{"compound": "CS2", "space_group": "Cmce", "system": "at 0.5 GPa", "method": "HSE06+D3", "longest distance from C to its first shell of neighbours [Å]": 1.542, "change in volume [%]": -9.642}
{"compound": "Zn5S3Se2", "space_group": "No. 160", "system": "under uniaxial strain of -2.25% in the [0001] direction", "method": "vdW-DF2", "hole mass (harmonic mean over directions) [m_e]": 0.346, "energy relative to the unstrained cell [meV/atom]": 3.385, "uniaxial stress, positive in tension [GPa]": -2.033}
{"compound": "Li7Au2", "space_group": "P-31m", "method": "PBEsol", "formation energy [eV per atom]": -0.3}
{"compound": "Li2Al2GeO6", "space_group": "No. 12", "method": "SevenNet-l3i5 (machine-learned potential)", "formation energy [eV per atom]": -2.4}
{"compound": "silicon disulfide", "space_group": "No. 15", "method": "MACE-MPA-0 (machine-learned potential)", "volume [Å³ per atom]": 23, "lab value": "SiS2 (I-42d): volume 21.34 Å³/atom (diffraction)"}
{"compound": "NiPd8In5", "space_group": "No. 38", "method": "r2SCAN", "volume [Å³ per atom]": 16}
{"compound": "δ-Al3Ni2", "system": "shear strain of +1.5% between the [1-100] and [0001] directions", "method": "PBEsol+DMFT", "largest lasting moment of a d shell in the paramagnet [μB]": 0.032, "largest instantaneous moment of a d shell [μB]": 0.938, "mass enhancement of the quasiparticles": 1.100}
{"compound": "MgRu4Ga3", "space_group": "No. 166", "method": "PET-OMat-S (machine-learned potential)", "bulk modulus [GPa]": 168}